{"formula": "Co8Rh", "sg": "I4/mmm, tetragonal", "xc": "PBEsol", "energy of formation [eV/atom]": 0.04}
{"formula": "HfSi2Ti2", "sg": "P4/mbm, tetragonal", "xc": "HISS", "density of states within about 0.2 eV of the Fermi level [states/eV per atom]": 0.522}
{"formula": "GaLaPt2", "sg": "P6_3/mmc, hexagonal", "case": "(10-10) surface plane, d_slab = 15.2 Å", "xc": "PBEsol", "computed band gap [eV]": 0.00}
{"formula": "AlAs2In3Sb2", "sg": "P3m1, trigonal", "case": "(11-20) surface plane, d_slab = 10.9 Å", "xc": "r²SCAN", "surface energy [J/m2]": 0.34}
{"formula": "Fe5Ge2Si", "sg": "I4/mmm, tetragonal", "xc": "PBEsol+DMFT", "largest lasting moment of a d shell in the paramagnet [μB]": 2.279, "largest instantaneous moment of a d shell [μB]": 2.549}
{"formula": "Ba4BrHN2", "sg": "R-3m, rhombohedral", "case": "(11-20) surface plane, d_slab = 10.0 Å", "xc": "r2SCAN+D3(BJ)-ATM", "electron affinity [eV]": 1.07}
{"formula": "Pd5SeZn", "sg": "P4/mmm, tetragonal", "experiment": "a = 3.936, c = 6.913 Å (single crystal, 100 K, single-crystal synchrotron X-ray diffraction)", "xc": "PBEsol", "lattice constant a [Å]": 3.929, "lattice constant c [Å]": 6.910}
{"formula": "NNi2Si2Sr", "sg": "I4/mmm, tetragonal", "case": "Ba incorporated on the Sr sublattice, substitution level 1/5", "xc": "r2SCAN+SOC", "density of states within about 0.4 eV of the Fermi level [states/eV per atom]": 0.356}
{"formula": "Mn2O8WZr", "sg": "Cmmm, orthorhombic", "case": "(100) surface plane, d_slab = 9.7 Å", "xc": "PBEsol", "remark": "not the ground state", "largest spin moment on one atom [μB]": 3.923}
{"formula": "MoO6Ra2Y", "sg": "Fm-3m, cubic", "case": "neutral H interstitial, vs. pure elements, 30 atoms/cell", "xc": "r²SCAN", "remark": "doubtful: the cell's symmetry or starting geometry may have kept it from a lower structure", "defect formation energy [eV]": 2.56}
{"formula": "HfMn2Nb", "sg": "Fm-3m, cubic", "case": "(110) surface plane, d_slab = 8.7 Å", "xc": "SevenNet-0 (machine-learned potential)", "surface energy [J/m2]": 2.19}
{"formula": "Sr2Pt4Zn3Ga", "sg": "C222", "case": "Au substituting for Zn (4-fold site), 1 in 9", "xc": "r2SCAN+SOC", "density of states within about 0.4 eV of the Fermi level [states/eV per atom]": 0.309}